DFT results

According to DFT-PBE, orthorhombic VTa (space group No. 65) has a mass density of 11.98 g/cm3, a mean NN distance of 2.703 Å, a cell parameter a of 3.213 Å, a lattice parameter b of 4.602 Å, a lattice parameter c of 4.348 Å and an average of the 12 shortest interatomic distances from the V site of 2.892 Å.
At the DFT-PBEsol level, trigonal Sc₃GaAs₄ (space group No. 156) shows a formation enthalpy of -0.78 eV per atom.
At the GFN1-xTB (tight binding) level, hexagonal TiMoSe₄ (space group No. 187) (remark: doubtful: it relaxed to a cell whose proportions differ from the given one's by over 8%) shows a DOS within ~0.2 eV of EF of 0.354 states/eV per atom.
At the DFT-PBE level, monoclinic CoNi₄Si₁₀ (space group No. 12) ((001)-plane biaxial strain: -1%) shows a DOS within ~0.4 eV of EF of 0.230 states/eV per atom, an energy relative to the unstrained structure of 1.807 meV atom⁻¹ and an average in-plane stress (tensile positive) of -2.058 GPa.
According to HSE06@PBE, AlGaO3 (space group R3c) (+1% uniaxial strain along [0001]) has a theoretical bandgap energy of 5.63 eV. As measured, AlGaO3 (alloy, R-3c) has a band gap of 6.45 eV (film, XPS energy-loss onset).
At the DFT (r2SCAN) level, tetragonal InSc₄N₅ (space group No. 87) shows a lowest zone-centre optic mode frequency (negative when imaginary) of 170.8 cm^-1, an orientationally averaged electronic relative permittivity εr,∞ of 8.716 and an orientationally averaged refractive index in the long-wavelength limit of 2.952.
At the PBE+U level, hexagonal Ba₃Re₂MnO₉ (space group No. 194) shows a formation enthalpy of -2.59 eV per atom.
According to PW91, cubic TiPtSi (space group No. 216) ((001)-plane biaxial strain: -0.8%) has a theoretical lowest direct band-gap energy E_dir of 1.649 eV.
According to DFT (LDA), pyrargyrite Ag3SbS3 (space group R3c) (+2.4% biaxial strain in the (0001) plane, other dimensions held) has an electron effective mass of 0.43 m_0.
According to DFT (LDA), cubic InAg₃Li₄S₄ (space group No. 215) has a formation enthalpy of -0.66 eV per atom.
At the mBJ level, SnSiO4 (space group F-43m) (remark: doubtful) shows a mh* (harmonic average over directions) of 3.528 m_0.
At the DFT-PBE level, orthorhombic CaSbBr (space group No. 69) shows an atomic volume of 30.0 Å^3/atom.
According to DFT-PBE, orthorhombic TiVO₄ (space group No. 47) ((001)-plane biaxial strain: -1%) has an atomic volume of 10.2 Å^3/atom.
At the PBE+D3(BJ) level, trigonal HfZrSe₄ (space group No. 164) ((0001)-plane biaxial strain: +2.25%) shows a lowest zone-centre optic mode frequency (negative when imaginary) of 25.72 cm^-1.
At the MACE-MPA-0 (machine-learned potential) level, orthorhombic Zr₂Ni₂ZnGe (space group No. 38) shows a bulk modulus B0 of 129 GPa.
At the SevenNet-l3i5 (machine-learned potential) level, monoclinic In₃Ga₂As₂Sb₃ (space group No. 8) (uniaxial [100] strain of +1.5%, laterally clamped) shows an energy relative to the unstrained structure of 1.471 meV atom⁻¹ and a uniaxial stress (tension positive) of 1.002 GPa.
At the DFT (LDA) level, rhombohedral Zn₅S₃Se₂ (space group No. 160) shows an atomic volume of 20.2 Å^3/atom.
At the DFT-PBEsol level, rhombohedral LiInHf₂O₆ (space group No. 146) (uniaxial strain ε = -1% along [0001]) shows a cell parameter a of 5.386 Å, a lattice parameter c of 14.29 Å, a mass density of 7.974 g/cm3, a mean NN distance of 2.042 Å, a minimum distance from O to its nearest neighbors of 2.018 Å and a longest O bond length in the first coordination shell of 2.240 Å.
At the DFT (r2SCAN) level, tetragonal PbCr₂SiO₆ (space group No. 99) shows a DOS within ~0.2 eV of EF of 0.323 states/eV per atom, a near-EF spin polarization of 100 % and a largest atomic spin magnetic moment of 2.390 μB.
According to DFT (LDA), monoclinic VMoCl₄ (space group No. 10) (remark: doubtful: it includes the strain energy of another functional's geometry) has a formation enthalpy of -0.98 eV per atom.
According to DFT-PBEsol, orthorhombic AuLi₂Cl₃ (space group No. 63) has a mh* (harmonic average over directions) of 1.054 m_0.
At the DFT-PBEsol level, orthorhombic GeSi₃O₈ (space group No. 47) ((001)-plane biaxial strain: +2.4%) shows an atomic volume of 8.6 Å^3/atom.
At the DFT (r2SCAN) level, LiBiPb2O6 (space group P4/mmm) shows a formation enthalpy of -0.90 eV per atom.
At the DFT-PBEsol level, hexagonal Sc₂GaAlO₆ (space group No. 187) (uniaxial strain ε = -0.8% along [0001]) shows an atomic volume of 10.6 Å^3/atom.
At the DFT-PBE level, trigonal ScInAl₂O₆ (space group No. 164) shows a cell parameter a of 3.269 Å, a lattice parameter c of 11.82 Å, a mass density of 4.703 g/cm3 and a mean NN distance of 1.942 Å.
According to PBEsol+D3(BJ), orthorhombic GeSiCSn (space group No. 31) has an atomic volume of 17.8 Å^3/atom.
According to PBE0@PBE, rhombohedral Sr₂LaRuO₆ (space group No. 148) (+3% biaxial strain parallel to (112̄0), zero out-of-plane strain) has a largest atomic spin magnetic moment of 2.033 μB.
At the r2SCAN+D4 level, cubic CsCaH₃ (space group No. 221) (+2% biaxial strain parallel to (111), zero out-of-plane strain) shows a lowest zone-centre optic mode frequency (negative when imaginary) of 109.0 cm^-1, an orientationally averaged electronic relative permittivity εr,∞ of 3.181, an orientationally averaged refractive index in the long-wavelength limit of 1.784 and a ne − no of 0.000.
According to MACE-MPA-0 (machine-learned potential), HfSn3Se8 (space group Cmmm) has a lowest zone-centre optic mode frequency (negative when imaginary) of -58.20 cm^-1.
At the PBE+D3(BJ) level, orthorhombic B₂NP (space group No. 25) (under an applied pressure of 1 GPa) (remark: doubtful: the k-points may have missed a band edge, or a crossing of bands) shows an electron effective mass of 0.56 m_0.
At the PBEsol0 level, orthorhombic Li₂FeO₃ (space group No. 36) ((100)-plane biaxial strain: -2%) shows a net magnetization of 0.00 μB/atom.
At the vdW-DF level, tetragonal Ba₂HfTiO₆ (space group No. 123) (under an applied pressure of 8 GPa) shows an atomic volume of 13.7 Å^3/atom.